Simulation summary

Calculations on thortveitite-type scandium pyrogermanate with DFT-r2SCAN yield a volume per atom of 12.6 Å³/atom.
Calculations on BeMgGe$_2$P$_4$ (space group I$\bar{4}$) (-2.4% biaxial strain parallel to (001)) with DFT-HSE06 yield a volume per atom of 19.1 Å³/atom.
With DFT-r2SCAN, we obtain for AlMn$_2$Mo (space group Fm$\bar{3}$m) (remark: doubtful) a unit cell dimension a of 6.141 Å, a mass density of 6.678 g/cc and an average nearest-neighbor distance of 2.659 Å.
With PET-MAD-S 1.6 (machine-learned potential), we obtain for ZnAgAl (space group P$\bar{6}$m2) (using the MgAgZn cell parameters) (remark: without LO-TO splitting) a highest Γ-point phonon frequency of 177 cm^-1.
With DFT-PBEsol, we obtain for WC-type niobium nitride (-3% [11$\bar{2}$0] uniaxial strain, lateral dimensions fixed) a D(E) averaged from about 0.2 eV below to about 0.2 eV above E$_F$ of 0.110 states/eV per atom, a strain-induced change in total energy of 19.59 meV per atom and a uniaxial normal stress (compression negative) of -20.18 GPa.
Calculations on InHBr (space group C2/m) with DFT-PBEsol (remark: without LO-TO splitting) yield a highest Γ-point phonon frequency of 4133 cm^-1.
Calculations on CdSe (cadmium selenide) (space group Fm$\bar{3}$m) with DFT-HSE06 yield a volume per atom of 23.0 Å³/atom. As measured, CdSe (P63mc) has a volume of 28.05 Å³/atom (diffraction).
Calculations on SnK$_2$GeTe$_4$ (space group Fmm2) with DFT-PBEsol (remark: doubtful: the gap is so narrow that the bands may be inverted) yield a direction-averaged hole mass m$_h$ (harmonic mean) of 0.962 m_e.
With PET-OMat-S+D3(BJ) (machine-learned potential), we obtain for BaLi$_2$Se$_2$ (space group P$\bar{3}$m1) a softest optical mode frequency at q = 0 (negative if unstable) of 97.55 cm^-1, an orientation-averaged phonon thermal conductivity at 300 K of 5.420 W/(m K), an in-plane (⊥ c) lattice thermal conductivity at 300 K of 5.154 W/(m K), a lattice contribution to the c-axis thermal conductivity at 300 K of 5.950 W/(m K) and an average κ$_L$ at 300 K (isotopically pure) of 5.577 W/(m K).
Calculations on Mg2CdZnTe4 (space group P3m1) with PET-OMat-S (machine-learned potential) yield a volume per atom of 33.8 Å³/atom.
With r2SCAN+rVV10, we obtain for YPdAl5 (space group P4/mmm) (on the lattice of YNiAl5) a D(E) averaged from about 0.2 eV below to about 0.2 eV above E$_F$ of 0.267 states/eV per atom.
With LDA+SOC, we obtain for Al$_2$Ru$_2$La (space group I4/mmm) a D(E) averaged from about 0.2 eV below to about 0.2 eV above E$_F$ of 0.570 states/eV per atom.
With rVV10, we obtain for XeF$_2$ (xenon difluoride) (space group I4/mmm) (pressure: 4 GPa) a volume per atom of 17.8 Å³/atom.
Calculations on Rh$_4$Cr (space group I4/m) (uniaxial strain ∥ [100]: +1%) with WC yield a net magnetization of 0.30 Bohr magnetons per atom.
Calculations on Bi$_{10}$SrBa (space group C2/m) with DFT-r2SCAN (remark: doubtful: it relaxed to a cell whose proportions differ from the given one's by over 8%) yield an E$_{form}$ of -0.30 eV per atom.
Calculations on Mo$_2$ZrSiC$_4$ (space group P3m1) (-1% biaxial strain parallel to (10$\bar{1}$0)) with DFT-r2SCAN (remark: without LO-TO splitting) yield a highest Γ-point phonon frequency of 781 cm^-1.
With DFT-PBEsol, we obtain for ZnHg$_2$CdS$_4$ (space group Cm) a volume per atom of 23.5 Å³/atom.
Calculations on Al$_3$CuLu$_2$ (space group Cm) with DFT (LDA) yield a D(E) averaged from about 0.2 eV below to about 0.2 eV above E$_F$ of 0.625 states/eV per atom.
Calculations on Al3AsSb2 (space group P3m1) (-0.8% biaxial strain in the (0001) plane) with DFT-r2SCAN (remark: without LO-TO splitting) yield a highest Γ-point phonon frequency of 363 cm^-1.
With SevenNet-l3i5 (machine-learned potential), we obtain for TaCuAg$_2$Te$_4$ (space group P$\bar{4}$2m) a shear modulus (VRH average) of 8.32 GPa, an isotropic Young's modulus in the Voigt–Reuss–Hill (VRH) scheme of 21.14 GPa, an elastic stiffness constant C$_{11}$ of 24.02 GPa, an elastic stiffness constant C$_{12}$ of 9.90 GPa, an elastic stiffness constant C$_{13}$ of 10.03 GPa and an elastic stiffness constant C$_{33}$ of 30.51 GPa.
Calculations on InLiSSe (space group I2$_1$2$_1$2$_1$) with DFT-PBEsol yield a bulk modulus B of 36 GPa.
Calculations on rock-salt indium arsenide (space group Fm$\bar{3}$m) (-1% biaxial strain parallel to (001)) with GFN1-xTB (tight binding) (remark: without LO-TO splitting) yield a highest Γ-point phonon frequency of 224 cm^-1. As measured, unstrained InAs (F-43m) has a highest zone-centre phonon of 214.8 cm⁻¹.
Calculations on Ti3Zn2NiInAl2 (space group Amm2) with DFT-PBEsol yield a D(E) averaged from about 0.2 eV below to about 0.2 eV above E$_F$ of 0.729 states/eV per atom, a shear modulus (VRH average) of 69.47 GPa, an isotropic Young's modulus in the Voigt–Reuss–Hill (VRH) scheme of 175.9 GPa, a Poisson's ratio (Voigt–Reuss–Hill average) of 0.266, a polycrystalline longitudinal sound velocity of 5.973 km s⁻¹ and a polycrystalline transverse sound velocity of 3.374 km s⁻¹.
With DFT-PBEsol, we obtain for AlGa$_2$InO$_6$ (space group R$\bar{3}$) (+1.5% biaxial strain parallel to (0001)) (remark: without LO-TO splitting) a highest Γ-point phonon frequency of 651 cm^-1.
Calculations on Zn$_2$Rh$_4$TiGe (space group P4/mmm) with r2SCAN+D3(BJ) yield a volume per atom of 13.4 Å³/atom.
Calculations on Ac4N2TeSeI2 (space group Cm) with DFT-r2SCAN yield a direction-averaged hole mass m$_h$ (harmonic mean) of 1.760 m_e, a highest Γ-point phonon frequency of the simulation cell of 460.6 cm^-1 and a mixing energy relative to Ac$_2$NSeI and Ac$_2$NTeI in the C2/m structure of 10.78 meV per atom.
Calculations on Ba2LuSbO6 (space group Fm-3m) with DFT-HSE06 yield a theoretical band gap E$_g$ of 5.41 eV.
Calculations on MoPd8 (space group I4/mmm) with EAM (force field) yield a shear modulus (VRH average) of 39.52 GPa, an isotropic Young's modulus in the Voigt–Reuss–Hill (VRH) scheme of 110.1 GPa, an elastic stiffness constant C$_{11}$ of 247.3 GPa, an elastic stiffness constant C$_{12}$ of 113.9 GPa, an elastic stiffness constant C$_{13}$ of 155.8 GPa and an elastic stiffness constant C$_{33}$ of 195.7 GPa.
Calculations on PdCu$_2$Cr (space group P4/mmm) with MACE-MPA-0 (machine-learned potential) yield an E$_{form}$ of 0.08 eV per atom.
With rVV10, we obtain for Ti$_2$GeAsTe$_2$ (space group P$\bar{4}$m2) a bulk modulus B of 48 GPa.
With DFT-r2SCAN, we obtain for Ni$_3$W (space group I4/mmm) a D(E) averaged from about 0.2 eV below to about 0.2 eV above E$_F$ of 0.645 states/eV per atom and a Fermi-surface average of v$_F$ of 3.265 10⁵ m/s.
With DFT-r2SCAN, we obtain for Rb$_3$PTe$_4$ (space group I$\bar{4}$3m) a softest optical mode frequency at q = 0 (negative if unstable) of 30.47 cm^-1.